Within DFT-PBE, LuYNi8B8 in P-4m2 is found to have a lattice parameter along the a axis of 5.030 Å and a length of lattice vector c of 6.998 Å.
Within vdW-DF-cx, CdZn₂SSe₂ in P3m1 is found to have a calculated band gap of 1.09 eV.
Within DFT-PBEsol, PbHf₂SiO₈ in P3m1 is found to have a calculated band gap of 1.26 eV.
Within DFT-PBEsol, RuAl2 in I4/mmm is found to have a lattice parameter along the a axis of 3.122 Å, a length of lattice vector c of 8.424 Å, a mass density of 6.272 g/cm³ and a nearest-neighbor distance averaged over all atoms of 2.582 Å. Measurements on RuAl2 (Fddd) find a density of 6.206 g/cm³ (X-ray).
Within EAM (force field), L12 Fe3Ni in Pm-3m (-1.2% biaxial strain in the (111) plane) is found to have a volume of 10.4 Å^3/atom.
Within DFT-PBE, LiAu₂P₂ in I4/mmm is found to have a calculated band gap of 0.00 eV.
cubic KCdF₃ in Pm3̄m (external pressure of 12 GPa) was studied in DFT-PBEsol (remark: doubtful), where its hole effective mass (harmonic mean over directions) equals 0.858 mₑ.
PbCdF4 in P4/mmm (-1.5% uniaxial strain along [110]) was studied in SevenNet-l3i5 (machine-learned potential), where its total energy per atom referenced to zero strain equals 1.039 meV atom⁻¹ and its uniaxial stress (+ tensile, − compressive) equals -1.392 GPa.
Within HSE06@PBE, Cd₂SeSO₈ in Pm (+1% (001) biaxial strain) is found to have a calculated band gap of 3.96 eV.
Within r2SCAN+D3(BJ), InI3 in P21/c is found to have a calculated band gap of 2.56 eV. In the lab, it shows a band gap of 2.71 eV (powder, diffuse reflectance).
Ba₂MnCoO₆ in P4/mmm was studied in PBE+U, where its magnetic moment equals 0.68 Bohr magnetons per atom.
NiCu₂ in Fm3̄m was studied in MACE-MPA-0 (machine-learned potential), where its bulk elastic modulus equals 98 GPa.
hexagonal MnNiGe in P63/mmc (+3% uniaxial strain along [1-100], other dimensions held) was studied in DFT-PBE, where its magnetic moment equals 1.04 Bohr magnetons per atom.
Within GW (G₀W₀@PBE), MgTe in P6₃mc (under uniaxial strain of +3% in the [112̄0] direction) is found to have a calculated band gap of 3.57 eV. In experiments on unstrained MgTe (F-43m), the band gap is 3.5 eV (quoted in the Experimental column of Table 1).
Al2SeS in R3m (+1.2% biaxial strain in the (0001) plane) was studied in r2SCAN+rVV10, where its total energy per atom referenced to zero strain equals 2.699 meV atom⁻¹ and its direction-averaged in-plane stress σ_ip (positive for tension) equals 1.566 GPa.
WTi₃O₈ in C2/m was studied in DFT-HSE06, where its maximum site-projected spin moment equals 1.048 μB.
MnCoP in Pnma was studied in DFT-PBE, where its lattice parameter along the a axis equals 5.883 Å, its unit-cell edge length b equals 3.448 Å and its length of lattice vector c equals 6.668 Å. When MnCoP (Pnma) is measured, a = 5.96, b = 3.49, c = 6.717 Å (diffraction, on the paper's own axes).
Within PET-OMat-S (machine-learned potential), ordered InP₀.₂₅As₀.₇₅ in I4̄2m is found to have a lowest ω_opt(Γ) (< 0 if imaginary) of 55.84 cm⁻¹.
Y₅Al₂N₇ in R3̄m was studied in DFT-PBE (remark: doubtful: the gap is so narrow that the bands may be inverted), where its hole effective mass (harmonic mean over directions) equals 0.434 mₑ.
HfZr₂TiO₈ in P2 (+0.75% shear, axes [010] and [001]) was studied in DFT-PBEsol (remark: doubtful), where its hole effective mass (harmonic mean over directions) equals 2.978 mₑ.
Co₂Si in P6₃/mmc was studied in revPBE, where its electronic density of states near the Fermi level (within about 0.2 eV) equals 0.853 states/eV per atom.
Within DFT-r2SCAN, ordered Sc₀.₇₅In₀.₂₅N in P2₁/m is found to have a heat of formation of -1.63 eV/atom.
zinc-blende BeSe in F-43m was studied in PET-OMAD-S (machine-learned potential), where its polycrystalline shear modulus in the Voigt-Reuss-Hill approximation equals 51.24 GPa, its modulus of elasticity (Hill average) equals 125.4 GPa, its elastic modulus C11 equals 124.1 GPa, its elastic modulus C12 equals 51.63 GPa, its elastic modulus C44 equals 64.61 GPa and its Poisson's ratio ν_H in the Hill approximation equals 0.224.
Within PBE+D3(BJ), Cu2AsCl in P-6m2 (at 4 GPa) is found to have a volume of 18.1 Å^3/atom.